Calculated properties

crystal	space group	case	method	remark	result	expt.
cubic Ba<sub>2</sub>FeNbO<sub>6</sub>	Fm-3m, #225	-	GGA-PBEsol	-	average volume per atom 13 A^3/atom	-
trigonal CaMn<sub>2</sub>O<sub>8</sub>	P-3m1, #164	-	HSE06+D3(BJ)	-	calculated bandgap 2.8 eV	-
trigonal GeSb<sub>4</sub>Se<sub>7</sub>	P-3m1, #164	-	vdW-DF-cx	-	average volume per atom 26 A^3/atom	-
hexagonal Mo<sub>2</sub>S<sub>4</sub>Se<sub>2</sub>W	P-6m2, #187	-	HSE06+D3(BJ)	-	calculated smallest direct gap 1.105 eV	-
tetragonal Al<sub>4</sub>Ni<sub>5</sub>W	P4/mmm, #123	-	r2SCAN meta-GGA	-	crystallographic density D<sub>x</sub> 8.128 g/cm³; average nearest-neighbor distance 2.482 Å; unit-cell edge length a 2.791 Å; c-axis lattice parameter 15.35 Å; mean first-shell distance at the Ni site 2.641 Å	-
Zr3Si4C7	R3m	-	SevenNet-0 (machine-learned potential)	-	shear modulus (VRH average) 59.03 GPa; polycrystalline Young's modulus (Hill) 160.2 GPa; elastic stiffness constant C<sub>11</sub> 299.5 GPa; elastic stiffness constant C<sub>12</sub> 134.7 GPa; elastic stiffness constant C<sub>13</sub> 118.8 GPa; elastic stiffness constant C<sub>33</sub> 343.8 GPa	-
tetragonal Cs<sub>3</sub>RbS<sub>2</sub>	P-4m2, #115	-	HSE06 hybrid DFT	-	average volume per atom 44 A^3/atom	-
orthorhombic Ba<sub>2</sub>Lu<sub>2</sub>O<sub>5</sub>	Ima2, #46	+0.75% (100) biaxial strain	HSE06 hybrid DFT	-	calculated bandgap 3.9 eV	-
tetragonal CdHgSe<sub>2</sub>	P4/mmm, #123	-	MN12-L	-	electronic density of states near the Fermi level (within about 0.2 eV) 0.306 states/eV per atom; average Fermi velocity 5.768 10⁵ m/s	-
hexagonal C<sub>3</sub>GaNb<sub>4</sub>	P6<sub>3</sub>/mmc, #194	-0.8% (0001) biaxial strain	GGA-PBEsol	-	average volume per atom 12 A^3/atom	-
rhombohedral BrCN	R3m, #160	-	rVV10	without LO-TO splitting	top zone-centre optical mode 2158 1/cm	BrCN (Pmmn): highest zone-centre phonon = 2190 cm⁻¹ (polycrystal, 78 K, Raman)
TiW2S2Se4	P3m1	-	DFT-LDA	-	reflectivity R(λ = 589 nm) 38.42 %; index of refraction n for 589 nm light 4.119; k at 589 nm 0.743; index of refraction n for 193 nm light 1.579; k at 193 nm 2.072	-
hexagonal MoS<sub>4</sub>W	P-6m2, #187	-	HSE06+D3(BJ)	-	calculated bandgap 1.5 eV	MoS4W (alloy, P63/mmc): band gap = 1.4 eV (photoluminescence at ambient conditions)
Hf2SSe3	Pm	-	DFT-LDA	-	effective mass of electrons 0.45 m₀	-
monoclinic HgPb<sub>3</sub>SSe<sub>3</sub>	Pm, #6	-	r2SCAN meta-GGA	-	orientationally averaged effective hole mass (harmonic average) 0.368 m₀; median of the energy distribution of optical transitions 3.586 eV	-
Sc4TeSe5	C2	+1.2% uniaxial strain along [100]	r2SCAN meta-GGA	-	calculated smallest direct gap 1.299 eV	-
HfZr5GaSb2	Amm2	-1% biaxial strain in the (001) plane	r2SCAN meta-GGA	-	unit-cell edge length a 3.888 Å; b-axis lattice constant 13.05 Å; c-axis lattice parameter 7.660 Å; crystallographic density D<sub>x</sub> 8.099 g/cm³; average nearest-neighbor distance 2.850 Å; d<sub>min</sub>(Hf–first shell) 2.682 Å	-
triclinic C<sub>2</sub>H<sub>6</sub>N<sub>10</sub>S<sub>2</sub>	P-1, #2	-1% (001) biaxial strain	PBE0-1/3	-	calculated smallest direct gap 4.786 eV	-
hexagonal Au<sub>5</sub>Pt	P-62m, #189	-	HSE12s	-	calculated bandgap 0.0 eV	-
tetragonal Au<sub>6</sub>InSb	I4/mmm, #139	-	WC	-	formation energy per atom 0.0 eV per atom	-
hexagonal Co<sub>3</sub>Ni	P-6m2, #187	-	r²SCAN-L	-	average volume per atom 11 A^3/atom	-
Mg2LaSi2	P4/mmm	-	HSE06 hybrid DFT	doubtful: it includes the strain energy of another functional's geometry	formation energy per atom -0.5 eV per atom	-
tetragonal MoO<sub>6</sub>W	P4mm, #99	-3% (001) biaxial strain	PET-MAD-S 1.6 (machine-learned potential)	-	lowest Γ-point phonon frequency excluding acoustic modes (imaginary reported as negative) -160.3 1/cm	-
trigonal CaF<sub>6</sub>LiLu	P3, #143	uniaxial strain ∥ [1-100]: -0.8%	GGA-PBEsol	doubtful: the differences between the cells may be largely numerical noise or rounding	effective mass of electrons 0.55 m₀	-